Simulation summary

Experiment gives unstrained InBO3 (G0_1 (calcite type), R-3c) a = 4.78, c = 15.49 Å. calcite-type InBO3 (-1% biaxial strain in the (0001) plane) was studied in PBEsol, where its unit-cell edge length a equals 4.808 Å, its cell length c equals 15.64 Å, its volumetric mass density equals 5.526 g/cm³, its mean nearest-neighbour (NN) spacing equals 1.536 Å, its shortest B–neighbor distance in the first coordination shell equals 1.379 Å and its distance from boron to the furthest atom in its first coordination sphere equals 1.379 Å.
When unstrained WS2 (C7, P63/mmc) is measured, the density is 7.5 g/cm³. When unstrained WS2 (tungstenite, P63/mmc) is measured, a = 3.154, c = 12.362 Å. Within PBE+D3(BJ), WS2 in #194 (+3% biaxial strain in the (0001) plane) is found to have a unit-cell edge length a of 3.248 Å, a cell length c of 12.02 Å, a volumetric mass density of 7.499 g/cm³, a mean nearest-neighbour (NN) spacing of 2.428 Å, a shortest W–neighbor distance in the first coordination shell of 2.428 Å and a distance from tungsten to the furthest atom in its first coordination sphere of 2.428 Å.
Within PBE, HfTi3O8 in #12 (-1.5% uniaxial strain along [001]) is found to have a unit-cell edge length a of 9.460 Å, a unit-cell edge length b of 6.092 Å, a cell length c of 4.637 Å, a volumetric mass density of 5.594 g/cm³, a mean nearest-neighbour (NN) spacing of 1.974 Å and a shortest Ti–neighbor distance in the first coordination shell of 1.952 Å.
Within r2SCAN+rVV10, PbSiCTe in R3m (at 2 GPa) is found to have a unit-cell edge length a of 3.759 Å, a cell length c of 24.34 Å, a volumetric mass density of 6.269 g/cm³, a mean nearest-neighbour (NN) spacing of 2.117 Å, a shortest Pb–neighbor distance in the first coordination shell of 2.402 Å and a distance from lead to the furthest atom in its first coordination sphere of 2.402 Å.
YGa3O6 in #146 was studied in PBE, where its unit-cell edge length a equals 5.249 Å, its cell length c equals 13.93 Å, its volumetric mass density equals 5.907 g/cm³ and its mean nearest-neighbour (NN) spacing equals 1.984 Å.
Cu2InGaSe4 in #82 (+2% biaxial strain in the (001) plane) was studied in PBE, where its unit-cell edge length a equals 5.889 Å, its cell length c equals 11.29 Å, its volumetric mass density equals 5.325 g/cm³, its mean nearest-neighbour (NN) spacing equals 2.483 Å, its shortest In–neighbor distance in the first coordination shell equals 2.651 Å and its distance from indium to the furthest atom in its first coordination sphere equals 2.651 Å.
Within PBEsol, Ni2Cu3Al3 in P4mm (at 5 GPa) is found to have a unit-cell edge length a of 3.023 Å, a cell length c of 10.38 Å, a volumetric mass density of 6.806 g/cm³, a mean nearest-neighbour (NN) spacing of 2.440 Å, a shortest Al–neighbor distance in the first coordination shell of 2.384 Å and a distance from aluminum to the furthest atom in its first coordination sphere of 3.023 Å.
GaBNP in #156 was studied in r2SCAN+rVV10, where its unit-cell edge length a equals 2.574 Å, its cell length c equals 9.190 Å, its volumetric mass density equals 3.952 g/cm³ and its mean nearest-neighbour (NN) spacing equals 2.030 Å.
Within PBE, BeCd2SSe2 in Imm2 is found to have a unit-cell edge length a of 3.968 Å, a unit-cell edge length b of 12.27 Å, a cell length c of 5.848 Å, a volumetric mass density of 4.943 g/cm³ and a mean nearest-neighbour (NN) spacing of 2.350 Å.
Sb2FeGaO6 in #146 (-1.5% biaxial strain in the (0001) plane) was studied in PBE, where its unit-cell edge length a equals 5.567 Å, its cell length c equals 14.52 Å, its volumetric mass density equals 5.943 g/cm³, its mean nearest-neighbour (NN) spacing equals 1.950 Å, its shortest O–neighbor distance in the first coordination shell equals 1.918 Å and its distance from oxygen to the furthest atom in its first coordination sphere equals 2.242 Å.
Measurements on CaPd2P2 (I4/mmm) find a = 4.138 Å (powder X-ray diffraction). Within PBE, CaPd2P2 in #139 is found to have a unit-cell edge length a of 4.180 Å, a cell length c of 9.713 Å, a volumetric mass density of 6.161 g/cm³ and a mean nearest-neighbour (NN) spacing of 2.498 Å.
CsNiFeF6 in #74 was studied in PBE+U, where its unit-cell edge length a equals 7.376 Å, its unit-cell edge length b equals 7.487 Å and its cell length c equals 10.51 Å.
Within PBEsol, NiAuAg6In4 in Cm is found to have a unit-cell edge length a of 10.07 Å, a unit-cell edge length b of 9.557 Å, a cell length c of 5.069 Å, a volumetric mass density of 10.67 g/cm³, a mean nearest-neighbour (NN) spacing of 2.814 Å and a conventional unit-cell parameter β of 119.6 degrees.
Within PBE, AgCuNiSn in #25 (+1.5% uniaxial strain along [001]) is found to have a unit-cell edge length a of 4.443 Å, a unit-cell edge length b of 5.444 Å, a cell length c of 5.190 Å, a volumetric mass density of 9.228 g/cm³, a mean nearest-neighbour (NN) spacing of 2.686 Å and a shortest Cu–neighbor distance in the first coordination shell of 2.707 Å.
RuPt in #187 was studied in r2SCAN, where its unit-cell edge length a equals 2.760 Å, its cell length c equals 4.391 Å, its volumetric mass density equals 16.98 g/cm³, its mean nearest-neighbour (NN) spacing equals 2.712 Å, its shortest Pt–neighbor distance in the first coordination shell equals 2.712 Å and its distance from platinum to the furthest atom in its first coordination sphere equals 2.760 Å.
Ag5Sb2Ni3O10 in #2 was studied in PBE+U, where its unit-cell edge length a equals 5.523 Å, its unit-cell edge length b equals 6.788 Å and its cell length c equals 8.362 Å.
Within PBEsol, Ga2ScBN4 in Cm is found to have a unit-cell edge length a of 11.26 Å, a unit-cell edge length b of 3.089 Å, a cell length c of 5.353 Å, a volumetric mass density of 4.953 g/cm³, a mean nearest-neighbour (NN) spacing of 1.768 Å and a conventional unit-cell parameter β of 115.2 degrees.
Within PBEsol, Mg2Zn5O7 in #8 (+1.2% biaxial strain in the (001) plane) is found to have a unit-cell edge length a of 14.13 Å, a unit-cell edge length b of 3.277 Å, a cell length c of 7.840 Å, a volumetric mass density of 4.818 g/cm³, a mean nearest-neighbour (NN) spacing of 1.978 Å and a shortest O–neighbor distance in the first coordination shell of 1.972 Å.
Ag2PNS4 in #8 (+1.6% biaxial strain in the (001) plane) was studied in PBE+D3(BJ), where its unit-cell edge length a equals 9.506 Å, its unit-cell edge length b equals 3.543 Å, its cell length c equals 8.966 Å, its volumetric mass density equals 4.290 g/cm³, its mean nearest-neighbour (NN) spacing equals 2.026 Å and its shortest N–neighbor distance in the first coordination shell equals 1.640 Å.
Within PBE+U, Ni2AuAgF7 in Imma is found to have a unit-cell edge length a of 7.171 Å, a unit-cell edge length b of 10.31 Å and a cell length c of 8.116 Å.
In experiments on unstrained AuI (AuI type, tetragonal, P42/ncm), a = 4.36 Å. In experiments on unstrained AuI (P42/ncm), the density is 8.25 g/cm³ (293 K, pycnometry). AuI in #138 (+3% biaxial strain in the (001) plane) was studied in PBE+D3(BJ), where its unit-cell edge length a equals 4.398 Å, its cell length c equals 13.34 Å, its volumetric mass density equals 8.337 g/cm³, its mean nearest-neighbour (NN) spacing equals 2.621 Å, its shortest Au–neighbor distance in the first coordination shell equals 2.621 Å and its distance from gold to the furthest atom in its first coordination sphere equals 2.621 Å.
As measured, unstrained Zn0.5Mn0.5Se (alloy, wurtzite, P63mc) has a density of 4.7869 g/cm³ (X-ray density, X-ray diffraction). MnZnSe2 in #12 (-2% biaxial strain in the (001) plane) was studied in PBEsol, where its unit-cell edge length a equals 6.428 Å, its unit-cell edge length b equals 3.687 Å, its cell length c equals 6.153 Å, its volumetric mass density equals 6.337 g/cm³, its mean nearest-neighbour (NN) spacing equals 2.625 Å and its shortest Zn–neighbor distance in the first coordination shell equals 2.622 Å.
Within r2SCAN, TiMoSi2 in #25 (+1.5% biaxial strain in the (001) plane) is found to have a unit-cell edge length a of 3.163 Å, a unit-cell edge length b of 4.063 Å, a cell length c of 4.578 Å, a volumetric mass density of 5.645 g/cm³, a mean nearest-neighbour (NN) spacing of 2.637 Å and a shortest Mo–neighbor distance in the first coordination shell of 2.633 Å.
Within PBE+U, KFeCrF6 in Imma is found to have a unit-cell edge length a of 7.226 Å, a unit-cell edge length b of 7.506 Å and a cell length c of 10.60 Å.